HSE06+D3 run on CoSiTe4 (P2/m) finished: mass per unit volume = 7.41 g cm⁻³
r²SCAN+U run on Mn2Fe3F13 (130) surface (Cmmm) (remark: perhaps lowered by a distortion) finished: surface energy σ = 0.59 J/m^2
HSE06 run on barium aluminum borate difluoride (P-62c) finished: calculated band gap = 8.30 eV; vs observed: optical gap 7.52 eV (UV absorption edge)
r2SCAN run on RuIr3 (P63/mmc) finished: E_f = 0.00 eV atom⁻¹
r²SCAN+rVV10 run on GeIrF8 (Pca2_1) (remark: the magnetic order is undecided) finished: net magnetization = 0.10 μB per atom
r2SCAN run on zirconium(III) nitride (Immm), no spin finished: E_f = -1.52 eV atom⁻¹; vs observed: ZrN (Fm-3m): formation enthalpy -87 kcal/mol (298 K)
r2SCAN run on Zr2VMn3 (P6_3/mmc) finished: mass per unit volume = 6.65 g cm⁻³, decomposition energy ΔEd (compound minus competing phases) = 5 meV/atom, atomisation energy per atom = 4.45 eV atom⁻¹, N(EF) = 0.70 per eV per atom
r²SCAN+U run on Ni2Rh2O5 (C2/c) finished: maximum local magnetic moment = 1.62 μ_B, μ0M = 0.00 T, energy gain of the FM state over the most stable alternative spin configuration = -45 meV per magnetic atom
r²SCAN+rVV10 run on Mg2NiP2 (P6_3/mmc) finished: mass per unit volume = 3.65 g cm⁻³, decomposition energy ΔEd (compound minus competing phases) = 154 meV/atom, atomisation energy per atom = 3.69 eV atom⁻¹, N(EF) = 0.32 per eV per atom
r2SCAN run on HfTiReAu (P4/nmm) finished: mass per unit volume = 14.83 g cm⁻³, decomposition energy ΔEd (compound minus competing phases) = 156 meV/atom, atomisation energy per atom = 5.88 eV atom⁻¹, N(EF) = 0.72 per eV per atom
r2SCAN run on Ba3CaGeN4 (P2_1/c) finished: mass per unit volume = 5.56 g cm⁻³, decomposition energy ΔEd (compound minus competing phases) = 73 meV/atom, atomisation energy per atom = 4.18 eV atom⁻¹
r²SCAN+rVV10 run on Ca2SnS4 (010) surface (Cmmm) finished: surface energy σ = 0.53 J/m^2
r²SCAN+rVV10 run on Th3CdAs2 (Cmcm) finished: E_f = -1.04 eV atom⁻¹
r²SCAN+U run on V4O5 (I4/m) finished: net magnetization = 0.00 μB per atom
r2SCAN run on KNaTi2Te4 (P-3m1), (01-12) surface finished: surface energy σ = 0.27 J/m^2
r2SCAN run on SrLa2ZnO5 (Pnma) finished: net magnetization = 0.00 μB per atom
r²SCAN+rVV10 run on BaZrSe2S (Pnma) finished: modulus of rigidity = 32 GPa, Young's modulus = 80 GPa
r²SCAN+U+rVV10 run on SnVO2 (Cmcm) finished: average volume per atom = 13.5 Å3/atom
r2SCAN run on InZr3N5 (Cmcm) finished: E_f = -1.34 eV atom⁻¹
r2SCAN run on BeWN2 (P6_3mc) finished: average volume per atom = 8.9 Å3/atom
r²SCAN+rVV10 run on RuWO6 (P-1) (remark: the magnetic order is undecided) finished: net magnetization = 0.00 μB per atom
r²SCAN+U run on Ni2InAlO5 (P-1) finished: average volume per atom = 10.6 Å3/atom
r2SCAN run on Ti3Mn3Si2As (P-62m) finished: maximum local magnetic moment = 3.28 μ_B, μ0M = 0.72 T, abs((N_↑ − N_↓)/(N_↑ + N_↓)) at EF = 45 %, energy gain of the FM state over the most stable alternative spin configuration = 73 meV per magnetic atom
r2SCAN run on ScBeCH (P63mc) finished: net magnetization = 0.00 μB per atom